Simulation summary

When a (11-20)-oriented LiBa2AgP2 surface (P-6m2) (8.9-Å-thick slab) is calculated with r2SCAN, the surface energy is 0.8 J/m2. We ran PBEsol on a (010)-oriented FeCo5 surface (Cmmm) (21.0-Å-thick slab) and found that its surface energy is 3.0 J/m2. When a (10-10)-oriented CoPtCu4 surface (P-3m1) (6.7-Å-thick slab) is calculated with LDA, the density of states within about 0.2 eV of the Fermi level is 0.750 states/eV per atom, the spin polarisation near the Fermi level is -42.05 % and the largest spin moment on one atom is 1.647 μB. When a (110)-oriented CoSn4 surface (Ccce) (8.2-Å-thick slab) is calculated with PBEsol, the computed band gap is 0.0 eV. When a (100)-oriented Sb5Se5S2 surface (C2/m) (13.1-Å-thick slab) is calculated with HSE06, the computed band gap is 0.0 eV. When Ag8Sb (I4/mmm) is calculated with r2SCAN+SOC (remark: doubtful: it includes the strain energy of another functional's geometry), the energy of formation is 0.0 eV/atom. When NaSbS2 (C2/m) is calculated with CAM-B3LYP, the median energy of the optical transitions is 7.091 eV. When Zr_Ta (4-fold site) in Ta5B2Ge (Fmmm) (substituted fraction x = 1/20) is calculated with PET-MAD-S 1.6 (machine-learned potential), the substitution energy is 0.9 eV. When W_In in YInO3 (P6_3cm) (substituted fraction x = 1/6) is calculated with SCAN0 (remark: doubtful), the computed widest gap near the Fermi level is 1.876 eV. As measured, undoped YInO3 (P63cm) has a band gap of 3.8 eV (powder, diffuse reflectance edge). We ran HSE06 on P substituting for Ge (next to 4 Si) in Sn2Si5C4Ge3 (Cm) (16.7% P) and found that its density of states within about 0.4 eV of the Fermi level is 0.113 states/eV per atom. We ran rMS-RPBEl on Sb_Ge (site 6 of 8) in SnGe2 (Cm) (substituted fraction x = 1/24) (remark: doubtful: it includes the strain energy of another functional's geometry) and found that its substitution energy is 0.5 eV. When a nanosheet of W2Mo3Se10 (Cm) (2 ML) is calculated with HSE06+D3(BJ) (remark: doubtful), the electron affinity is 3.7 eV. We ran r2SCAN on Se_Te in Pt2AuTe3 (P-3m1) (substituted fraction x = 1/18) and found that its lattice constant a is 7.896 Å, its lattice constant c is 5.256 Å, its mean distance from the doped site to its 4 nearest neighbours is 2.743 Å and its change in volume per atom is -0.450 %. We ran BEEF-vdW on Va_Bi^0 in USbBi (P4/nmm) (vs. pure elements, 24 atoms/cell) (remark: doubtful: it includes the strain energy of another functional's geometry) and found that its defect formation energy is 0.9 eV. When Va_Nb^0 in K3TiNb2O9 (P-3m1) (supercell size: 30 atoms) is calculated with r2SCAN, the density of states within about 0.4 eV of the Fermi level is 0.356 states/eV per atom. We ran TM on CaYSeS (R3m) and found that its density of states within about 0.2 eV of the Fermi level is 0.356 states/eV per atom and its mean Fermi velocity is 6.155 10⁵ m/s.